Calculated properties

Task: estimate the MACE-MPA-0 (machine-learned potential) result for Bi2GaHf3Zr3 [P-62m] ((11-20) plane strained biaxially by +1.5%).
Answer: cell volume per atom 22.7 Å3/atom

Q: What does DFT-PBEsol give for Ag2HgSiSeTe3 [Cm]?
A: The cell volume per atom is 29.1 Å3/atom.

Task: estimate the DFT (r2SCAN) result for Ag7Ga2 [P-3m1] (under uniaxial strain of -1% in the [0001] direction).
Answer: cell volume per atom 17.0 Å3/atom

Task: estimate the DFT-PBEsol result for Co3Ni [P4/nmm].
Answer: cell volume per atom 10.4 Å3/atom

Task: estimate the DFT (r2SCAN) result for Ag2BaMgO8V2 [P-3] (under uniaxial strain of +0.8% in the [0001] direction).
Answer: cell volume per atom 13.6 Å3/atom

Task: estimate the DFT-PBEsol result for As3BiGa4 [Amm2] (ordered, space group Amm2).
Answer: cell volume per atom 25.1 Å3/atom

Q: What does PET-OMAD-S+D3(BJ) (machine-learned potential) give for Bi3Mg4Rb [P4/mmm]?
A: The cell volume per atom is 29.7 Å3/atom.

Task: estimate the HSE06+D3 result for AlPSSn [P3m1].
Answer: cell volume per atom 24.7 Å3/atom

Task: estimate the DFT-PBEsol result for As2Nb [Pa-3].
Answer: cell volume per atom 20.8 Å3/atom
As measured, As2Nb (C2/m) has a volume of 18.01 Å³/atom (295 K, diffraction).

Q: What does MACE-MPA-0 (machine-learned potential) give for Fe5Co5PtNi [Imm2] (+1% biaxial strain in the (001) plane)?
A: The cell volume per atom is 12.1 Å3/atom.

Q: What does PET-OMat-S (machine-learned potential) give for Sr2FeCrSe6 [Fm-3m]?
A: The cell volume per atom is 24.1 Å3/atom.

Task: estimate the DFT-PBEsol result for Hf3Ta4TiSi4 [Amm2] (-2% biaxial strain in the (001) plane).
Answer: cell volume per atom 16.0 Å3/atom

Task: estimate the DFT-PBEsol result for Mn6GaGe [P4/mmm] (remark: not the ground state).
Answer: cell volume per atom 11.6 Å3/atom

Task: estimate the DFT-PBEsol result for KZnCoH6 [P312] (at 20 GPa).
Answer: cell volume per atom 7.1 Å3/atom

Q: What does DFT (r2SCAN) give for MnS [I-4m2]?
A: The cell volume per atom is 21.3 Å3/atom.
When MnS (F-43m) is measured, the volume is 21.95 Å³/atom (diffraction).

Q: What does rVV10 give for Nb2NiSe6 [C2/m]?
A: The cell volume per atom is 22.5 Å3/atom.